First-principles data

## Li3VO4 (Pnma, no. 62), -1.5% uniaxial strain parallel to [001]
B3LYP results
calculated bandgap energy: 5.8 eV
lab value: unstrained Li3VO4 (Pmn21): optical gap 3.87 eV (single crystal, UV-visible transmission edge)

## ordered In0.5Ga0.5N (R3m, no. 160)
GW (G₀W₀@PBE) results
calculated bandgap energy: 0.8 eV
lab value: In0.5Ga0.5N (alloy, wurtzite, P63mc): band gap 1.75 eV (film, 295 K, optical absorption)

## NiRu3Al3 (Cm), on the lattice of NiCu3Al3
LDA results
calculated bandgap energy: 0.0 eV

## MgCuO2 (P3m1), P3m1 order with 25% unlike pairs
PBEsol results
calculated bandgap energy: 0.0 eV